DFT results

According to DFT (PBE), Ba3SrBi2 (space group Immm) (+1.5% biaxial strain in the (010) plane) has a largest Ba–ligand distance in the first coordination shell of 4.697 angstrom and an ε_zz (z normal to the (010) plane) of -0.936 %.
According to HSE06@PBE, SnBaS2 (space group No. 14) (+3% (010) biaxial strain) has a theoretical direct band gap of 2.488 eV. In experiments on unstrained SnBaS2 (monoclinic, P21/c), the band gap is 2.4 eV.
According to DFT (LDA), PdLu4Ge8 (space group No. 25) (at p = 5 GPa) has an atomic volume of 17.8 Å³ per atom.
According to DFT (PBE), B2 AgMg has a density ρ of 5.921 g/cm³, a ⟨d_NN⟩ of 2.888 angstrom, a unit-cell parameter a of 3.334 angstrom and a mean distance between the silver site and the 8 closest atoms of 2.888 angstrom. Experiment gives it a density of 6.07 g/cm³ (beta', single crystal, 200 K) and a = 3.23 Å (diffraction).